DFT results

At the HSE06@PBE level, the (100) surface of GeSiO4 in Pmn21 (7.0 Å film) shows an ionization energy of 8.35 eV.

At the r2SCAN level, the NaCl-type SnTe (1 1 0) surface (9.1 Å thick film) shows an ionization energy of 4.62 eV.

According to LDA, the ordered Sn0.5Si0.5 (1 0 0) surface in Pmma (10.5 Å thick hydrogen-passivated film) has an ionization energy of 4.49 eV.

According to PBEsol, the ZnTe (1 1 0) surface (4.3 Å thick film) has an ionization energy of 5.35 eV. As measured, the (110) surface of ZnTe (F-43m) has an ionisation energy of 5.76 eV ((110) face).

According to PBEsol, a 2D sheet of ordered GeS0.5Se0.5 (at an in-plane biaxial strain of -1.2%) has an ionization energy of 4.64 eV.

At the HSE06@PBE level, the Ta2O5 (0 1 0) surface in Cmmm (19.5 Å thick film) shows an ionization energy of 6.82 eV.

According to PBEsol, the (110) surface of AgGaTe2 in I-42d (4.5 Å film) has an ionization energy of 5.60 eV.

At the LDA level, a sheet of Sc2F3Br3 (remark: doubtful) shows an ionization energy of 6.67 eV.